Calculated properties

[HSE06] SnCa4Te5 in P4/nmm: theoretical lowest direct bandgap = 0.92 eV, theoretical Eg^SOC = 0.77 eV
[HSE06] Ge3W4S11 in P-3: theoretical lowest direct bandgap = 1.16 eV
[HSE06] Al6Mg5O14 in P-1: theoretical lowest direct bandgap = 6.67 eV
[r2SCANh] Ga2Mg2SrN4 in P4/m: theoretical lowest direct bandgap = 2.89 eV, theoretical density = 4.81 g/cm3, decomposition energy ΔEd (compound minus competing phases) = -33 meV/atom [experiment: Ga2Mg2SrN4 (tetragonal, I4/m): density 4.77 g/cm³ (173 K, calculated from X-ray cell)]
[HSE06] Sr2PdO3 in Immm: theoretical lowest direct bandgap = 2.29 eV
[HSE06] Zn3H2I4 in Fdd2: theoretical lowest direct bandgap = 4.35 eV, theoretical Eg^SOC = 4.17 eV, theoretical density = 3.49 g/cm3, decomposition energy ΔEd (compound minus competing phases) = 23 meV/atom
[HSE06] orthorhombic MgSiN2 in Pna21: theoretical lowest direct bandgap = 5.98 eV [experiment: MgSiN2 (Pna21): smallest direct gap 6.35 eV (film, optical transmittance)]
[HSE06] IrRh3P4Te4 in R3: theoretical lowest direct bandgap = 1.72 eV
[HSE06] Na2SbAsSe4 in P1: theoretical lowest direct bandgap = 1.57 eV
[HSEsol] K3As4OBr2Cl4F7 in P1: theoretical lowest direct bandgap = 4.96 eV, theoretical Eg^SOC = 4.91 eV, theoretical density = 2.75 g/cm3, decomposition energy ΔEd (compound minus competing phases) = 30 meV/atom
[HSE06] ordered CdTe0.75Se0.25 in Pmm2: theoretical lowest direct bandgap = 1.39 eV
[HSEsol] Au2LuTlBr6 in P1: theoretical lowest direct bandgap = 3.84 eV, theoretical Eg^SOC = 3.39 eV, theoretical density = 6.01 g/cm3, decomposition energy ΔEd (compound minus competing phases) = 62 meV/atom